Task: estimate the HSE06 result for orthorhombic Ba7PbCl16 (No. 47).
Answer: calculated E_gap 5.47 eV

Task: estimate the GW (G0W0@r2SCAN) result for orthorhombic distrontium silicide (No. 62) (start: r²SCAN).
Answer: calculated E_gap 0.94 eV

When LiCl (Fm-3m) is measured, the band gap is 9.4 eV.
Q: What does r2SCAN give for LiCl (Pm-3n)?
A: The calculated E_gap is 5.95 eV.

Q: What does DD-r2SCANH with spin-orbit coupling give for rhombohedral Ac2MgSnO6 (No. 148)?
A: The calculated E_gap is 6.68 eV.

Q: What does HSE06 give for monoclinic lead tellurite (No. 11)?
A: The calculated E_gap is 2.95 eV.

Q: What does r2SCAN give for monoclinic LaBiSb2O8 (No. 5)?
A: The calculated E_gap is 3.63 eV.

Task: estimate the r2SCAN result for cubic LiNbRu2 (No. 225).
Answer: calculated E_gap 0.00 eV

Q: What does DD-RSH-CAM with spin-orbit coupling give for orthorhombic Na2TlBO3 (No. 59)?
A: The calculated E_gap is 4.79 eV.

Q: What does HSE06 give for Na2CuAlAs2 (Pmc21)?
A: The calculated E_gap is 0.93 eV.

Task: estimate the G0W0 with spin-orbit coupling result for K3SbSe4 (I-43m).
Answer: calculated E_gap 3.11 eV

As measured, KLaS2 (R-3m) has a band gap of 3.82 eV (doped, band edge in photoluminescence excitation).
Task: estimate the HSE06 result for rhombohedral potassium lanthanum sulfide (No. 166).
Answer: calculated E_gap 3.51 eV

Experimentally, CsGeI3 (R3m) has a band gap of 1.53 eV.
Task: estimate the G0W0 with spin-orbit coupling result for CsGeI3 (Amm2).
Answer: calculated E_gap 1.29 eV

Q: What does PBEsol give for rhombohedral RbNa2AlH6 (No. 146)?
A: The calculated E_gap is 2.13 eV.

As measured, BaTiO3 (Pm-3m) has a band gap of 3.41 eV (thermal gap from high-temperature equilibrium conductivity (above 600 C), conductivity minimum vs PO2).
Q: What does HSE06 give for cubic barium titanate (No. 221)?
A: The calculated E_gap is 3.26 eV.

Q: What does HSE06 give for NaRuBr3 (R-3)?
A: The calculated E_gap is 2.79 eV.

Task: estimate the HSE06 result for CaCuN (P4/mmm).
Answer: calculated E_gap 0.50 eV